Computed values

formula & space group & system & functional & remark & result & experimental value \\
\hline
CoNaCs2C6N6 & Fm-3m & - & r2SCAN & doubtful: two programs disagree under PBEsol & electron effective mass 6.49 mₑ & - \\
V2HgZnO7 & C2/m & C2 configuration, 67% heteroatomic pairs & r2SCAN & - & volume per atom 13.3 Å³/atom & - \\
C5H4N2O3Se2 & P-1 & pressurized to 3 GPa & HSE06+D3 & - & calculated lowest direct band-gap energy E_dir 3.091 eV & - \\
Au & Fm-3m & - & rSCAN & - & electronic DOS in a window of about ±0.2 eV centered on the Fermi energy 0.271 states/eV per atom; average vF 14.30 10⁵ m/s & - \\
Hg2U & P6/mmm & - & r2SCAN & doubtful; without LO-TO splitting & highest optical phonon frequency at Γ 111 cm-1 & - \\
ordered NbAs0.5P0.5 & Cm & +1.5% uniaxial deformation along [001] & LAK & - & electronic DOS in a window of about ±0.4 eV centered on the Fermi energy 0.239 states/eV per atom & - \\
Mn2PbCl6 & P-31m & +2% uniaxial deformation along [0001] & HSE06 & - & calculated Eg 4.09 eV & - \\
Al10WNb & P312 & - & PBEsol & - & enthalpy of formation -0.19 eV atom⁻¹ & - \\
VCu2SeO3 & Cm & - & rev-vdW-DF2 & - & volume per atom 15.1 Å³/atom & - \\
AgScBa2O4 & P4/mmm & - & HSEsol & - & calculated lowest direct band-gap energy E_dir 3.291 eV & - \\
Nb2O5 & C2/m & +3.38% shear strain between [100] and [010] & HSE06 & - & calculated lowest direct band-gap energy E_dir 4.273 eV; directionally averaged hole effective mass (harmonic mean) 1.182 mₑ; ΔE vs. the undeformed cell 2.417 meV/atom; stress in shear 1.296 GPa & unstrained Nb2O5 (orthorhombic T-phase, Pbam): band gap = 3.42 eV (powder, UV-vis spectroscopy) \\
BiCo2MgO6 & R3 & pressurized to 4 GPa & TM & - & electronic DOS in a window of about ±0.2 eV centered on the Fermi energy 0.373 states/eV per atom & - \\
ordered Cd0.25Mg0.75Se & Pmm2 & - & LDA & - & volume per atom 25.7 Å³/atom & - \\
InCaF6 & Fm-3m & -1.5% biaxial strain parallel to (001) & r2SCAN & - & volume per atom 19.6 Å³/atom & - \\
Pt2HfSe5Te & P3m1 & - & r²SCAN+rVV10 & - & c33 27.32 GPa; c44 17.49 GPa; VRH Poisson's ratio 0.225 & - \\
CdPb5Te6 & P-3m1 & pressurized to 2 GPa & r2SCAN & - & volume per atom 32.3 Å³/atom & - \\
cubic Na3SbSe4 & - & pressurized to 1.5 GPa & CHGNet 0.3.0 (machine-learned potential) & - & volume per atom 24.4 Å³/atom & Na3SbSe4 (I-43m) at ambient pressure: volume = 26.38 Å³/atom (diffraction) \\
ordered Ta2Se0.25S0.75 & I4mm & pressurized to 12 GPa & rev-vdW-DF2 & - & volume per atom 16.0 Å³/atom & - \\
C56H62Sn2 & P-1 & - & rVV10 & - & volume per atom 9.3 Å³/atom & - \\
La2NiP & Pnma & - & SevenNet-0 (machine-learned potential) & - & lowest optical-branch frequency at the BZ center (negative for an imaginary mode) 42.85 cm-1 & - \\
C4H12I4N2 & P-1 & at 3 GPa & r2SCAN & - & calculated lowest direct band-gap energy E_dir 2.080 eV & - \\
Au4Nb & I4/m & - & PET-OMat-S (machine-learned potential) & - & G_VRH 32.13 GPa; aggregate Young's modulus Y (VRH) 89.90 GPa; c11 176.0 GPa; c12 128.3 GPa; c13 137.5 GPa; c33 174.8 GPa & - \\
TiMnTe4 & P-3m1 & - & MGGAC & - & electronic DOS in a window of about ±0.2 eV centered on the Fermi energy 0.446 states/eV per atom; spin polarization near EF 57.60 %; maximum local spin moment 3.677 μ_B & - \\
L12 Pd3Ti & - & - & r2SCAN & - & volume per atom 14.7 Å³/atom & volume = 13.94 Å³/atom (diffraction) \\